First-principles data

Nb10S16F3 (space group P3m1)
functional: r²SCAN+rVV10
shear modulus: 49 GPa
Young's modulus of elasticity: 121 GPa

Hf5CN4 (space group R-3m)
functional: r²SCAN
shear modulus: 177 GPa
Young's modulus of elasticity: 437 GPa

Cs2Ga7Te (space group R-3m)
functional: r²SCAN+rVV10
shear modulus: 9 GPa
Young's modulus of elasticity: 24 GPa

α-sodium molybdate
functional: r²SCAN
shear modulus: 33 GPa
Young's modulus of elasticity: 85 GPa

SrGa2B2O7 (space group Cmcm)
functional: r²SCAN
shear modulus: 39 GPa
Young's modulus of elasticity: 103 GPa

zirconium nickel tin half-Heusler
functional: r²SCAN+rVV10
shear modulus: 83 GPa
Young's modulus of elasticity: 207 GPa
experiment: shear modulus 75.1 GPa (half-Heusler, isotropic polycrystal, printed as c44, RUS), Young's modulus 241.1 GPa (half-Heusler, polycrystal, hot-pressed, nanoindentation)

MgInAlAs2Te (space group P63mc)
functional: r²SCAN+rVV10
shear modulus: 24 GPa
Young's modulus of elasticity: 62 GPa

niobium tetrachloride (NbCl4) (space group C2/m)
functional: r²SCAN+rVV10
shear modulus: 11 GPa
Young's modulus of elasticity: 27 GPa

ZnP2 (space group P21/c)
functional: r²SCAN
shear modulus: 48 GPa
Young's modulus of elasticity: 120 GPa
experiment: ZnP2 (P41212): shear modulus 39.3 GPa (single crystal, ultrasonic velocities)

Ni3Ga2Al (space group P6/mmm)
functional: r²SCAN
shear modulus: 84 GPa
Young's modulus of elasticity: 211 GPa

VSbO5 (space group P212121)
functional: r²SCAN+U
shear modulus: 47 GPa
Young's modulus of elasticity: 115 GPa

infinite-layer BaFeO2
functional: r²SCAN
shear modulus: 60 GPa
Young's modulus of elasticity: 152 GPa

SrAl2ThO6 (space group I4/mmm)
functional: r²SCAN
shear modulus: 132 GPa
Young's modulus of elasticity: 323 GPa

Rb2Mg17Te18 (space group P-4m2)
functional: r²SCAN+rVV10
shear modulus: 13 GPa
Young's modulus of elasticity: 35 GPa

InHf4S8 (space group R3m)
functional: r²SCAN
shear modulus: 17 GPa
Young's modulus of elasticity: 41 GPa

PbCdS2 (space group R-3m)
functional: r²SCAN+rVV10
shear modulus: 29 GPa
Young's modulus of elasticity: 76 GPa